Calculated properties

ScIrGa (100) (Pnma, #62), 12.6 Å thick layer / r2SCAN+rVV10 / calculated E_g 0.00 eV
CsVSSe₂ (100) (P1̄, #2), 10.9 Å thick layer / HSE12 / calculated E_g 1.20 eV
SnSe5 (C2/m), sheet, 4 layers / HSE12s / calculated E_g 0.86 eV
CuAlSeTe (010) (Cc, #9), 12.2 Å thick layer / DFT-HSE06 / calculated E_g 2.16 eV
ordered TiSi₀.₅Ge₁.₅ (C2, #5) / vdW-DF2 / calculated E_g 0.00 eV
CdSn₄Se₅ (I4/m, #87) / DFT-HSE06 / calculated E_g 0.35 eV
CaLa2ZrO6 (P21/c) / DFT-HSE06 / calculated E_g 6.18 eV
Ag₃Al₇, (110)-cut slab, ~12 Å thick ({551} of the parent cubic lattice) / DFT-HSE06 / calculated E_g 0.00 eV
Mn₄Co₃Ni (100) (I4/mmm, #139), 4.0 Å thick layer / DFT-HSE06 / calculated E_g 0.00 eV
InGaTe3 (C2), (100) surface, 12.8 Å film / HISS+SOC / calculated E_g 0.90 eV
tantalum ditelluride (R3m, #160), two-dimensional (2D) nanosheet, thickness 1 layer / HSE03+SOC / calculated E_g 0.00 eV [observed: bulk TaTe2 (C2/m): band gap = 0 eV (metallic, no gap)]
ordered LaSe₁.₅S₀.₅ (Imm2, #44) / r2SCAN+D4 / calculated E_g 1.59 eV
NbVSi (001) (Pnma, #62), 7.9 Å thick layer / HSEsol / calculated E_g 0.00 eV
strontium molybdate (Cmcm, #63) / HSE12 / calculated E_g 6.13 eV
NbW₂Mo (F4̄3m, #216) / DFT-r2SCAN / calculated E_g 0.00 eV
ordered Ba₀.₅Sr₀.₅O (112̄0) (P6̄m2, #187), 5.5 Å thick layer / DFT-HSE06 / calculated E_g 1.72 eV
MgCdS2 (Pmc21) / DFT-PBEsol / calculated E_g 2.13 eV
LaLu₂NbO₇ (Cmcm, #63) / CAM-B3LYP / calculated E_g 7.66 eV
AgPbSeF (101) (P4/nmm, #129), 11.2 Å thick layer / DFT-r2SCAN / calculated E_g 1.26 eV
Ti₂V₂Mn (Fmmm, #69) / DFT-r2SCAN / calculated E_g 0.00 eV
Hf2NbCN2 (I4mm), (110) surface, 4.5 Å film / rMS-RPBEl / calculated E_g 0.00 eV
HfTiSi (P4/nmm), (001) surface, 14.5 Å film / AM05 / calculated E_g 0.00 eV
Sc₃PtGa₅ (101̄0) (P6̄2m, #189), 22.9 Å thick layer / DFT-HSE06 / calculated E_g 0.00 eV
ordered Hf₀.₅Ti₁.₅Cu (110) (P4mm, #99), 6.3 Å thick layer / HISS / calculated E_g 0.00 eV